1. Mg8MoSn7Sb15Te (space group P1): r²SCAN+rVV10 largest atomic moment 2.03 μB, magnetisation 0.00 T, lead of parallel spins over the best other order -1 meV per magnetic atom
2. Cd7RuAs16 (space group #23): r²SCAN+rVV10 volume 24.2 Å³ per atom
3. orthorhombic W3Lu2O12: HSE net magnetic moment 0.00 μB per atom
4. BeSrI4 (space group #141): r²SCAN+rVV10 net magnetic moment 0.00 μB per atom
5. Ga16Ir14Co (space group #225): r²SCAN density 14.83 g/cm³, energy above competing phases 24 meV/atom, cohesive energy 5.26 eV/atom, states at Fermi level 0.22 per eV per atom
6. GaZn2SbN4 (space group #31): an optimally tuned hybrid (PBE-based) tuned share of exact exchange at short range 19.7 %, spread of the Wannier function that it's tuned on 1.48 Å²
7. Cu4RaSe3 (space group #63): r²SCAN shear modulus 13 GPa, Young's modulus 35 GPa
8. W3Te2Se4 (space group #8): r²SCAN+rVV10 shear modulus 31 GPa, Young's modulus 75 GPa
9. tetragonal WMgSr2O6: HSE calculated least direct gap 4.50 eV, calculated band gap with spin-orbit coupling 4.46 eV [measured: optical gap = 3.6 eV (at room temperature, from the onset of optical absorption), optical gap = 3.6 eV (onset of absorption, approximate)]
10. Rb2HI (space group #166): r²SCAN+rVV10 volume 37.3 Å³ per atom
11. Ti4Hf2GaBiO16 (space group #13): G₀W₀@r²SCAN calculated band gap by G0W0 3.32 eV
12. Os2LaLi2O7 (space group #36): r²SCAN calculated least direct gap 0.28 eV
13. W2BiLiO8 (space group #13), v_{O}[0]: r²SCAN change of the net moment by a vacancy 0.00 μB
14. NiMgO2 (space group #12), ion: O, by: vacancy, directions: 1: r²SCAN+U (on a learned potential's structures, which DFT didn't relax again where its forces were small, with any size correction from that potential's own relaxations) (remark: here with no correction for the supercell's size) migration barrier for O by vacancies along the easiest path 2.23 eV
15. (0 1 0)-oriented RuPdSbTe3 surface (space group #29): r²SCAN+rVV10 work function 4.69 eV
16. La2NS (space group #194): r²SCAN bulk modulus 101 GPa
17. BiRaLiTe3 (space group #63): r²SCAN+rVV10 shear modulus 19 GPa, Young's modulus 48 GPa
18. ZnCuNaSiS4 (space group #82), Ni_{Cu}: the study of a defect (r²SCAN, against HSE06's band edges) defect's formation energy in mid-gap, under the growth that favours it 0.48 eV
19. Rh2Ge3O9 (space group C2/c): r²SCAN bulk modulus 226 GPa
20. Be3Zn2MgS6 (space group #33): r²SCAN density-of-states mass of the electrons 1.92 mₑ, density-of-states mass of the holes 1.52 mₑ, electron mass in the lightest direction 0.43 mₑ, electron mass in the heaviest direction 2.84 mₑ, electrons' distance to the next band at their edge 0.02 eV, hole mass in the lightest direction 0.95 mₑ
21. Ti4Sb2O (space group I4/mmm): r²SCAN net magnetic moment 0.01 μB per atom
22. ZnK4O3 (space group #2): HSE calculated least direct gap 3.24 eV
23. YOBr (space group #129): PBE0 volume 22.4 Å³ per atom
24. Li3AlP2 (space group Cmce): DD-RSH-CAM calculated excess of the least direct gap over the band gap by DD-RSH-CAM 0.00 eV